alunite (KAl3(SO4)2(OH)6) / revPBE / longitudinal sound speed: 5.65 km s⁻¹ / transverse acoustic velocity: 3.60 km s⁻¹ / characteristic Debye temperature Θ: 508 K
Nb / RPBE / longitudinal sound speed: 4.90 km s⁻¹ / transverse acoustic velocity: 1.81 km s⁻¹ / characteristic Debye temperature Θ: 226 K; vs measured: longitudinal speed of sound = 5.07 km/s, transverse speed of sound = 2092 m/s (293 K), Debye temperature = 275 K (compiled low-temperature limit)
Ba6Ge25 (P4_132, no. 213) / BLYP / longitudinal sound speed: 3.18 km s⁻¹ / transverse acoustic velocity: 1.72 km s⁻¹ / characteristic Debye temperature Θ: 187 K; vs measured: Debye temperature = 255 K (clathrate type-IX)
YAuGe (P6_3mc, no. 186) / vdW-DF3-opt2 / longitudinal sound speed: 4.06 km s⁻¹ / transverse acoustic velocity: 2.16 km s⁻¹ / characteristic Debye temperature Θ: 261 K; vs measured: Debye temperature = 289 K (calorimetric, T^3 term of the low-temperature specific heat)